Simulation summary

tetragonal CuSn2 (#139) by LDA (remark: doubtful: it includes the strain energy of another functional's geometry) => ΔE_f 0.09 eV per atom
tetragonal HfO9Sr3Zr2 (#123) by GGA-PBEsol => m_e* 0.49 mₑ
hexagonal Hg2La (#191) by r²SCAN => average volume per atom 26.6 A^3/atom [experimental value: volume = 25.83 Å³/atom (diffraction)]
TiHf2NbS8 (Cmm2) by optB88-vdW => average volume per atom 21.5 A^3/atom
ferroelectric LiNbO3 by PBE0@PBE => calculated E_gap 6.15 eV [experimental value: band gap = 4.0 eV (approximate value)]
rhombohedral LiMoOS (#160) by MACE-MPA-0 (machine-learned potential) (remark: without LO-TO splitting) => maximum zone-center phonon frequency (no LO-TO splitting) 376 cm-1
orthorhombic Al2Co3GeO8 (#44), ε_[100] = -0.75%, uniaxial by HSE06 => maximum site-projected spin moment 2.504 μB
cubic Nb3Ta (#225) by GGA-PBEsol => bulk modulus 189 GPa
trigonal In5N6Y (#164) by PET-OMat-S+D3(BJ) (machine-learned potential) => average volume per atom 13.0 A^3/atom
trigonal C2SiSn (#156) by GGA-PBEsol => bulk modulus 170 GPa
L10 CoFe (#123), 7.5 GPa by PBE+D2 (remark: doubtful) => ⟨v_F⟩ 3.575 10⁵ m/s
monoclinic O4TiZr (#11) by GGA-PBEsol => ΔE_f -3.28 eV per atom [experimental value: O4TiZr (orthorhombic alpha-PbO2 type, disordered, Pbcn): formation enthalpy = -2015 kJ/mol (powder, 298 K, oxide-melt solution calorimetry with tabulated oxide enthalpies)]
wurtzite MgTe (P63mc), +1% biaxial strain in the (0001) plane by GW (G0W0 from PBE) => calculated E_gap 3.44 eV [experimental value: unstrained MgTe (β, wurtzite, P63mc): band gap = 3.49 eV (direct)]
tetragonal AlGa6InN8 (#111), +2.4% equibiaxial strain in (001), other strain components zero by GFN1-xTB (tight binding) => strain energy per atom 9.695 meV per atom, average in-plane stress (tensile positive) 4.613 GPa
trigonal MoReS4 (#164) by LDA (VWN) => density of states within about 0.4 eV of the Fermi energy 0.448 states/eV per atom
orthorhombic NbO6RbW (#74) by GGA-PBEsol => average volume per atom 15.5 A^3/atom
tetragonal Cu2O4Zn (#141), +2% isotropic strain within the (110) plane by GGA-PBE => strain energy per atom 1.275 meV per atom, average in-plane stress (tensile positive) 1.288 GPa
SSeW, two-dimensional (2D) nanosheet by GGA-PBEsol => electron affinity 3.67 eV
orthorhombic B6Nb5 (#65) by GGA-PBEsol => ΔE_f -0.85 eV per atom
tetragonal GeLa2O6Pb (#123) by GGA-PBEsol => average volume per atom 14.2 A^3/atom
cubic Si (#221), +2% isotropic strain within the (111) plane by r2SCAN+D3(BJ) => average volume per atom 16.0 A^3/atom [experimental value: unstrained Si (Fd-3m): volume = 20.02 Å³/atom (298 K, diffraction)]
trigonal S4SeTeZn6 (#156) by GGA-PBE => ΔE_f -0.69 eV per atom
trigonal CHfMoN (#156), +3% equibiaxial strain in (0001), other strain components zero by GGA-PBEsol => density of states within about 0.2 eV of the Fermi energy 0.452 states/eV per atom, ⟨v_F⟩ 3.737 10⁵ m/s, strain energy per atom 40.94 meV per atom, average in-plane stress (tensile positive) 19.07 GPa
Sn3SiC4 (Amm2), Imm2 order by MACE-MPA-0 (machine-learned potential) => average volume per atom 14.8 A^3/atom
rhombohedral HfN7Ti4V2 (#160) by optB88-vdW => calculated E_gap 0.00 eV
rhombohedral Al2LuO6Sc (#146) by MACE-MPA-0+D3(BJ) (machine-learned potential) => C44 102.7 GPa, Poisson's ratio ν_H in the Hill approximation 0.245, longitudinal wave speed c_L in a polycrystal 6.828 km s⁻¹, polycrystalline shear wave velocity 3.966 km s⁻¹, Debye temperature from elastic wave velocities 609.8 K
orthorhombic O5Y2Zr (#62), ε_[001] = +3%, uniaxial by GGA-PBEsol => maximum first-shell bond length around oxygen 2.415 Å, mean strain normal to the load axis -0.762 %
Sr2TiPbO6 (P4/mmm) by GGA-PBE => ΔE_f -2.31 eV per atom
cubic perovskite CaCsF3 (#221) by SCAN => ΔE_f -3.77 eV per atom
tetragonal LiSbSe2 (#141), +1.5% equibiaxial strain in (100), other strain components zero by GGA-PBEsol => strain energy per atom 3.668 meV per atom, average in-plane stress (tensile positive) 1.724 GPa
Zr2WVO8 (Cmmm), -1.5% biaxial strain in the (001) plane by LDA => density of states within about 0.4 eV of the Fermi energy 0.508 states/eV per atom, spin polarisation in the vicinity of the Fermi level 55.19 %, maximum site-projected spin moment 2.115 μB
Bi2Te3, two-dimensional (2D) nanosheet by LDA => ionization potential 5.53 eV